Calculated properties

compound	symmetry	system	method	remark	result	observed
CaCuSiGe2	I4mm	-	GGA-PBEsol	-	lowest optical-branch frequency at the BZ center (negative for an imaginary mode) 106.8 cm⁻¹; phonon-induced electrical resistivity parallel to the basal plane at 300 K 12.74 μΩ·cm; phonon-induced electrical resistivity in the c direction at 300 K 63.67 μΩ·cm; λ_e-ph 0.443; electronic mean free path ℓ at 300 K 10.90 nm	-
ZrSc2Pt3Pd3In3	Imm2	+2% biaxial strain in the (100) plane	MS0	-	atomic volume 18 Å³/atom	-
intermetallic Zr2Mo3Ir	R-3m	[11-20]–[1-100] shear strain: +3%	GGA-PBEsol	without LO-TO splitting	top zone-centre optical mode 308 cm⁻¹	-
scandium indium gallium sulfide Sc6InGa2S3	C2/m	-	r²SCAN	-	enthalpy of formation -1.4 eV per atom	-
scandium copper sulfide ScCuS2	P3m1	-	r2SCAN+D3(BJ)-ATM	-	atomic volume 18 Å³/atom	volume 18.40 Å³/atom (diffraction)
Al4PN2Sb	Pm	-	HSE	-	calculated band gap 0.0 eV	-
Sr2Bi2O7	Imma	-	GGA-PBEsol	-	conduction-band effective mass 0.26 m_0	-
Mo2NbSe2Te4	P-6m2	-	r²SCAN	doubtful: it includes the strain energy of another functional's geometry	enthalpy of formation -0.5 eV per atom	-